crystal, symmetry, theory, "worst-case Pourbaix instability (pH = 13, E = −0.7 to 0.7 V) [eV atom⁻¹]"
arsenopyrite-type RuSbTe, P21/c, "a Pourbaix diagram (r2SCAN+rVV10, with tabulated energies of ions and oxides)", 1.05
Ir5Sb3Te5Se2, Cm, "a Pourbaix diagram (r2SCAN+rVV10, with tabulated energies of ions and oxides)", 0.70
Sb2Te3, C2/m, "a Pourbaix diagram (r2SCAN+rVV10, with tabulated energies of ions and oxides)", 1.67